Benchmark for β-Li3TaO4

Volume. Calculations give 9.694 Å³/atom with MACE-MPA-0 (machine-learned potential), 9.19 Å³/atom with r²SCAN+rVV10, 9.29 Å³/atom with the RPA on the volume (on r²SCAN's orbitals), 9.274 Å³/atom with DFT-PBEsol, 9.3 Å³/atom with DFT-r2SCAN and 9.32 Å³/atom with DFT-HSE06. Experiment gives 9.43 Å³/atom (293 K, diffraction) and 9.39 Å³/atom (diffraction).

Direct gap. Calculations give 4.74 eV with revTPSS, 4.82 eV with BEEF-vdW, 7.49 eV with GLLB-SC, 5.22 eV with DFT-r2SCAN, 6.80 eV with HSE12, 7.28 eV with GW (G₀W₀@r²SCAN), 6.02 eV with mTASK, 6.98 eV with PBE0, 4.57 eV with DFT-PBEsol, 6.31 eV with DFT-HSE06, 7.85 eV with DD-RSH-CAM and 5.91 eV with TASK. In the lab it is 4.85 eV (smallest direct gap, diffuse reflectance).